Simulation summary

W5Si3-type pentavanadium trisilicide by r2SCAN → density of electronic states g(E) within roughly 0.4 eV on either side of the Fermi level 0.703 states/eV per atom, polycrystalline shear modulus in the Voigt-Reuss-Hill approximation 129.7 GPa, Young's modulus (Voigt–Reuss–Hill average) 322.1 GPa, elastic stiffness constant C11 428.1 GPa, elastic stiffness constant C12 111.3 GPa, elastic stiffness constant C13 104.8 GPa; vs experiment: shear modulus = 101 GPa, Young's modulus = 257 GPa (D8m)
Cu3Na3P2S6Se2 (space group P1, triclinic) by HSE06 → calculated band gap E_g 2.9 eV
Hf3NTa (space group Pm-3m, cubic) by r2SCAN+rVV10 → density of electronic states g(E) within roughly 0.2 eV on either side of the Fermi level 0.502 states/eV per atom
CoNi5O8 (space group F-43m, cubic), under biaxial strain of +2% in the (111) plane by CHGNet 0.3.0 (machine-learned potential) → elastic strain energy 3.339 meV atom⁻¹, mean in-plane stress σ_∥ (positive = tensile) 2.402 GPa
F6KRuTl (space group F-43m, cubic) by PBEsol → near-E_F spin polarization -100 %, maximum spin magnetic moment on a single atom 1.499 Bohr magnetons
TiSi (titanium monosilicide) (space group Cmmm, orthorhombic) by HSE06 → density of electronic states g(E) within roughly 0.2 eV on either side of the Fermi level 0.404 states/eV per atom, ⟨v_F⟩ 5.381 10⁵ m/s
MgLaNi2Ga2 (space group P-3m1), +2.4% biaxial strain in the (0001) plane, other dimensions held by HSE06 → calculated band gap E_g 0.0 eV
CdPb2SSe2 (space group I4mm, tetragonal), biaxially strained by +1.6% in the (001) plane, cell otherwise fixed by r2SCAN → calculated smallest direct gap 1.258 eV
Cu2LuSi (space group Cmcm, orthorhombic), under biaxial strain of -1% in the (100) plane by PBEsol → volume 15 Å³ per atom
BiSeI (bismuth selenide iodide) (space group P21/m, monoclinic) by SevenNet-0+D3(BJ) (machine-learned potential) (remark: doubtful: it relaxed to a cell whose proportions differ from the given one's by over 8%) → lowest optical-branch frequency at the BZ center (negative for an imaginary mode) 29.91 1/cm
Ga7Ti (space group Fm-3m, cubic), under biaxial strain of +1% in the (001) plane by PBEsol+SOC → calculated band gap E_g 0.0 eV
GeMn8 (space group I4/mmm, tetragonal), under biaxial strain of -1.6% in the (001) plane by PET-OMat-S (machine-learned potential) → volume 11 Å³ per atom
C4H6Cl10Si4 (space group P-1, triclinic) by PET-OMat-S+D3(BJ) (machine-learned potential) → volume 19 Å³ per atom; vs experiment: volume = 18.94 Å³/atom (293 K, diffraction)
B3Nb (space group R-3m, rhombohedral) by SCAN → density of electronic states g(E) within roughly 0.2 eV on either side of the Fermi level 0.088 states/eV per atom
CrCu7 (space group Fm-3m, cubic) by r2SCAN → volume 12 Å³ per atom
C10H4Cl5NO2S (space group P-1, triclinic), uniaxial strain ∥ [001]: -3%, transverse dimensions constant by HSE06+D3(BJ) (remark: without LO-TO splitting) → highest Γ-point phonon frequency 3236 1/cm
Nb3Se8V (space group P-6m2, hexagonal) by r2SCAN+D3(BJ) → elastic stiffness constant C13 13.47 GPa, elastic stiffness constant C33 41.12 GPa, elastic stiffness constant C44 12.97 GPa, maximum spin magnetic moment on a single atom 1.211 Bohr magnetons, ν_H 0.246
HfTi2Si3 (space group C2/c) by PBEsol → calculated band gap E_g 0.0 eV
S8Sn2TaZr (space group P2/m, monoclinic), under biaxial strain of +1.2% in the (100) plane by r2SCAN+D3(BJ) → lattice parameter a 8.578 Å, lattice parameter b 3.626 Å, unit-cell parameter c 8.833 Å, volumetric mass density 4.649 g/cc, mean nearest-neighbour (NN) spacing 2.517 Å, shortest Ta–X distance (X in the first shell) 2.443 Å
GeO8S2Sr (space group R-3m, rhombohedral) by r2SCAN → m_h* (harmonic average over directions) 1.611 m₀
Cu3FeS4 (space group I-42m, tetragonal) by HSE06 → calculated band gap E_g 0.0 eV
Al2Ga6N5Sb3 (space group R3m, rhombohedral) by PBEsol → volume 16 Å³ per atom
ScP (space group Pm-3m) by HSE06 (remark: doubtful: it includes the strain energy of another functional's geometry) → ΔH_f -1.0 eV per atom; vs experiment: ScP (Fm-3m): formation enthalpy = -343 kJ/mol (298 K, Knudsen effusion at 1767-2209 K)
Fe2Ni3Pd3 (space group Pmmm, orthorhombic), under biaxial strain of -1% in the (001) plane by LDA → volume 12 Å³ per atom